First-principles data

Calculations on GeSi2N4 (space group Pm) with r²SCAN yield a computed largest eigenvalue gap in the neighborhood of the Fermi level of 4.064 eV and a computed gap between the highest occupied and lowest unoccupied levels of 4.064 eV.
With r²SCAN+rVV10, we obtain for a 2D slab of BiSbTe3 (space group R3m) (N = 2 layers) a computed lowest direct bandgap of 0.709 eV.
With GGA-PBE, we obtain for P_O (next to 1 Mg and 3 Zn) in MgZn3O4 (space group Pmm2) (1 out of 16) a computed largest eigenvalue gap in the neighborhood of the Fermi level of 0.222 eV and a computed gap between the highest occupied and lowest unoccupied levels of 0.069 eV. In experiments on Mg0.25Zn0.75O (alloy, wurtzite, P63mc), the band gap is 3.8 eV (film, 300 K, optical absorption).
Calculations on the (010) orthorhombic Cd2SnO4 surface (10.0 Å thin film) with GGA-PBEsol yield an electron affinity χ of 5.30 eV.
With r²SCAN+D3(BJ), we obtain for the (110) surface of AlSb (space group F-43m) (6.6 Å film) a surface energy γ of 0.81 J/m^2.
With revPBE+D3(BJ), we obtain for a (0001) film of Si3N4 (about 7 Å thick, with P for the outermost N) an E_vac − E_VBM of 5.57 eV.
Calculations on the (110) surface of TlIn (space group Imma) (11.3 Å film) with GGA-PBE (remark: doubtful) yield an electronic density of states near the Fermi level (within about 0.2 eV) of 0.549 states/eV per atom.
With GGA-PBE, we obtain for the (001) bcc Mo surface (9.5 Å thin film) an average nearest-neighbor distance of 2.644 Å, a distance between the top and bottom atomic planes of the slab of 7.575 Å and a minimum distance between any two atoms of 2.621 Å.
Calculations on the (110) surface of zinc-blende CdSe (space group F-43m) (8.6 Å film) with PBE+D3(BJ) (remark: doubtful: it includes the strain energy of another functional's geometry) yield a surface energy γ of 0.45 J/m^2.
With GLLB-SC, we obtain for the (11-20) surface of Al2AsSb (space group R3m) (6.3 Å film) a computed lowest direct bandgap of 0.696 eV.
With GGA-PBEsol, we obtain for PtPdGe2 (space group Pmn21) an average volume per atom of 16.0 Å^3/atom.
Calculations on a (010) film of ZrO2 (about 8 Å thick, with Hf for the outermost Zr) with GGA-PBE yield an E_vac − E_VBM of 3.87 eV.